{"compound": "Ag11CuSn4", "space_group": "Fmm2", "system": "As substituting for Sn (site 1 of 2), 1 in 8", "method": "PBE", "density of states within about 0.4 eV of the Fermi energy [states/eV per atom]": 0.277}
{"compound": "zinc-blende GaN", "space_group": "F-43m", "method": "r²SCAN+SOC", "remark": "doubtful: it includes the strain energy of another functional's geometry", "formation enthalpy [eV per atom]": -0.6, "expt.": "GaN (P63mc): formation enthalpy = -100 kJ/mol, or -0.54 eV/atom"}
{"compound": "MgSnAs2", "space_group": "R3m", "method": "SevenNet-l3i5 (machine-learned potential)", "mean atomic volume [Å3/atom]": 29}
{"compound": "ordered Ta0.5Nb0.5N", "space_group": "P-6m2, #187", "method": "PBEsol", "minimum optical phonon frequency ω_min at the Γ point (imaginary modes negative) [cm-1]": 183.9}
{"compound": "(11-20) O3 Zn1 Zr1 surface", "space_group": "R3c, #161", "system": "t_film = 7.9 Å", "method": "PBEsol", "mean NN distance [Å]": 1.970, "film thickness (nucleus to nucleus) [Å]": 7.367, "min. internuclear distance [Å]": 1.855}
{"compound": "SnMgTiTe4", "space_group": "R3m", "system": "sheet, 1 layer", "method": "rVV10", "calculated band-gap energy [eV]": 0.0}
{"compound": "Ge2 Si6 Ta2 V1 W1", "space_group": "I4mm, #107", "method": "MACE-MPA-0 (machine-learned potential)", "formation enthalpy [eV per atom]": -0.3}
{"compound": "ordered MoS1.5Te0.5", "space_group": "Cm, #8", "system": "freestanding sheet, 1-layer", "method": "r²SCAN+D3(BJ)", "cleaving energy [J/m^2]": 0.4}
{"compound": "Si5CSn4", "space_group": "P1", "method": "PBE", "mean atomic volume [Å3/atom]": 23}
{"compound": "Pb3SnO4", "space_group": "Pm", "system": "sheet, 2 layers", "method": "vdW-DF-C09", "remark": "doubtful", "electron affinity (EA) [eV]": 3.3}
{"compound": "As1 Br2 Ca2 P1 Sr2", "space_group": "I4/mmm, #139", "method": "PBEsol", "highest zone-center phonon frequency of the computed cell [cm-1]": 237.5, "ΔE_mix vs. P4/mmm SrCaAsBr and P4/mmm SrCaPBr [meV per atom]": -0.125}
{"compound": "ordered W0.5Mo0.5Se2", "space_group": "P-6m2, #187", "system": "neutral molybdenum antisite on the selenium site (next to 3 Mo), 24 atoms/cell", "method": "rev-vdW-DF2", "mean outward relaxation of the nearest neighbours around the defect [Å]": -0.061, "largest displacement of a host atom [Å]": 0.062}